Computed values

ZrTiO4 (I-4m2), -3% uniaxial strain along [001] | PBE | volume: 13.0 Å³ per atom
In3Ga3Al2As8 (P3m1), -1.2% biaxial strain in the (0001) plane | GFN1-xTB (tight binding) | volume: 23.7 Å³ per atom
Ni₂SSe (R3̄m) | TPSS | volume: 14.1 Å³ per atom
BaPdNiAs2 (I-4m2), +1% biaxial strain in the (110) plane | MACE-MPA-0 (machine-learned potential) | volume: 21.8 Å³ per atom
Mg₂CdZn₃Se₆ (P3m1), ε_biax = +1% in the (112̄0) plane | WC | volume: 25.3 Å³ per atom
Sr₂H₂ClBr (P4mm), +1.6% [100] uniaxial strain | PET-MAD-S 1.6+D3(BJ) (machine-learned potential) | volume: 20.5 Å³ per atom
Ta₆VC₇ (Immm) | r²SCAN+rVV10 | volume: 10.8 Å³ per atom
AlBNSb (R3m) | PET-OMAD-S (machine-learned potential) | volume: 14.4 Å³ per atom
Pd₃Bi₂AlCl₂ (I4̄m2) | r²SCAN+rVV10 | volume: 21.8 Å³ per atom
BeAl (P-6m2), at 4 GPa | rev-vdW-DF2 | volume: 12.3 Å³ per atom
HfSi3O8 (C2) | SevenNet-0 (machine-learned potential) | volume: 18.9 Å³ per atom
Na₄Br₃Cl (Pm3̄m) | PBE | volume: 26.5 Å³ per atom
HfTa₂TiSi₄ (Pmmm), pressure: 10 GPa | PBEsol | volume: 14.6 Å³ per atom
ZrTaC₂ (R3̄m) | revPBE | volume: 12.1 Å³ per atom
In5AlP4As2 (P3m1) | PBEsol | volume: 25.4 Å³ per atom
Mo₃WSe₈ (Imm2) | PET-OMat-S+D3(BJ) (machine-learned potential) | volume: 19.8 Å³ per atom
MgAl (R3̄m) | PW91 | volume: 19.6 Å³ per atom
Ge3Si5C4 (Pm), -1.6% biaxial strain in the (100) plane | PBE | volume: 13.5 Å³ per atom
Ba₄PbZr₅O₁₅ (P4/mmm) | MACE-MPA-0 (machine-learned potential) | volume: 15.3 Å³ per atom
HgMg₂S₃ (P6₃mc) | PBE | volume: 24.3 Å³ per atom
CoNiSi₂ (Pmn2₁), ε_biax = -1% in the (001) plane | GFN1-xTB (tight binding) | volume: 12.7 Å³ per atom
MoRu (P6̄m2), ε_biax = -1.2% in the (0001) plane | r²SCAN+SOC | volume: 14.3 Å³ per atom
Pt2Ni2GeSi3 (Pm), +2% uniaxial strain along [100] | PET-OMat-S (machine-learned potential) | volume: 14.1 Å³ per atom
Ba2PbZr3O9 (P4/mmm) | PBEsol | volume: 14.5 Å³ per atom
orthorhombic Co₂P, ε_biax = +2.4% in the (100) plane | PBEsol | volume: 10.3 Å³ per atom; vs observed: unstrained Co2P (Pnma): volume = 10.92 Å³/atom (diffraction)
AuCdSb (F4̄3m) | PET-OMat-S (machine-learned potential) | volume: 25.1 Å³ per atom
Al₂PAs (Cm), +1% [100] uniaxial strain | GFN1-xTB (tight binding) | volume: 21.6 Å³ per atom
AgVO₃ (C2/c) | PET-OMAD-S (machine-learned potential) | volume: 14.3 Å³ per atom; vs observed: volume = 14.08 Å³/atom (diffraction)
Hf₃W₃Ti₂C₄ (P3m1) | SevenNet-l3i5 (machine-learned potential) | volume: 14.3 Å³ per atom
Fe₂CoNi (P4mm), +1.5% [110] uniaxial strain | MEAM (force field) | volume: 11.6 Å³ per atom
BN (Fmm2) | GFN1-xTB (tight binding) | volume: 9.3 Å³ per atom; vs observed: BN (F-43m): volume = 5.91 Å³/atom (diffraction)
wurtzite CuCl (P6₃mc), -1% [112̄0] uniaxial strain | GFN1-xTB (tight binding) | volume: 20.9 Å³ per atom; vs observed: unstrained CuCl (P63mc): volume = 21.25 Å³/atom (diffraction)